Calculations on La2MgTiO6 [R-3] with r2SCAN yield a computed energy gap of 3.70 eV.
With HSE06, we obtain for CaSb2Se2F4 [I4/mmm] a computed energy gap of 1.68 eV.
With G0W0 with spin-orbit coupling, we obtain for Ag2HgSnTeS3 [Cm] a computed energy gap of 0.55 eV.
With HSE06, we obtain for K2HgO2 [I4/mmm] a computed energy gap of 3.42 eV.
Calculations on HfTi2Ge [P42/n] with r2SCAN yield a computed energy gap of 0.00 eV.
Calculations on Sr8As5Br [I-4] with G0W0 with spin-orbit coupling yield a computed energy gap of 2.18 eV.
Calculations on alpha-ZrNI [Pmmn] with r2SCAN+D4 yield a computed energy gap of 1.67 eV.
With HSE06, we obtain for α-GaPO4 a computed energy gap of 6.70 eV. Experiment gives GaPO4 (P3121) a band gap of 7.1 eV.
Calculations on Ca3MoO6 [R-3] with DD-r2SCANH with spin-orbit coupling yield a computed energy gap of 5.00 eV.
With DD-r2SCANH with spin-orbit coupling, we obtain for In2AlN3 [Cmc21] a computed energy gap of 2.39 eV.
Calculations on CsHg2Br5 [P21/m] with r2SCAN yield a computed energy gap of 2.47 eV.
Calculations on Ca7MgSc16Se32 [C2/m] (treated as non-magnetic) with HSEsol yield a computed energy gap of 1.44 eV.
Calculations on pyrophanite (MnTiO3) with r2SCANh yield a computed energy gap of 3.09 eV.
With DD-r2SCANH with spin-orbit coupling, we obtain for SbSe2 [C2/m] a computed energy gap of 1.17 eV.
With HSE06, we obtain for Li3LaP2 [P-3m1] a computed energy gap of 1.02 eV.
With evGW0, we obtain for YScO3 [Ibca] a computed energy gap of 6.56 eV. Measurements on YScO3 (phase not stated) find a band gap of 5.8 eV (film, co-sputtered on Ge).